First-principles data

According to r2SCAN, Rb2YbPt6 intermetallic [R-3m] has a theoretical density of 11.86 g/cm3, an E_coh per atom of 4.49 eV per atom and a density of states at the Fermi level of 1.20 per eV per atom.
According to PBE, PbFCl-type HoSF has an atomic volume of 16.1 Å3/atom. In experiments on it, the volume is 16.11 Å³/atom (diffraction).
According to PBEsol+U, the cerium uranium oxide Ce2UO5 [R-3m] has a high-frequency dielectric constant ε∞ of 5.19, a frequency of the lowest-lying optic mode at the zone centre of 83 cm^-1 and a wavenumber of the highest vibrational mode at the Brillouin zone center with TO–LO splitting of 551 cm^-1.
According to PBE, Gd3Ni3Bi4 [I-43d] has an E_form of -0.58 eV per atom.
According to r2SCAN, the radium nickel iridium oxide Ra2NiIrO6 [Fm-3m] has an atomic volume of 13.6 Å3/atom.
According to r2SCAN, the tantalum beryllium boride Ta4BeB7 [C2] has a theoretical density of 12.07 g/cm3, an energy relative to the most stable decomposition products of 31 meV per atom, an E_coh per atom of 7.29 eV per atom and a density of states at the Fermi level of 0.22 per eV per atom.
At the r²SCANh level, the zinc beryllium molybdenum nitride ZnBe2MoN4 [I-42m] shows a computed VBM–CBM gap of 3.15 eV.
At the r2SCAN level, the manganese phosphide Mn3P4 [C2/m] shows a theoretical density of 5.03 g/cm3, an energy relative to the most stable decomposition products of 67 meV per atom, an E_coh per atom of 3.76 eV per atom and a density of states at the Fermi level of 0.31 per eV per atom.
At the PBE level, the lithium strontium telluride Li2Sr2Te3 [R-3m] shows an E_form of -1.45 eV per atom.
According to PBE, the rubidium manganese fluoride RbMnF4 [P2] has a magnetic moment of 0.67 Bohr magnetons per atom.
At the HSE06 level, K2CoH7 [P-42m] shows a computed VBM–CBM gap of 3.35 eV.
At the r2SCAN level, the manganese gold antimonide MnAuSb [F-43m] shows a maximum local magnetic moment of 4.35 μB, a Js of 0.00 T, a spin polarization ratio at the Fermi energy (absolute value) of 0.0 % and an E(lowest non-FM order) − E(FM) of -40 meV per magnetic atom. In the lab, MnAuSb (F-43m) shows an ordered moment of 4.2 μB (for Mn).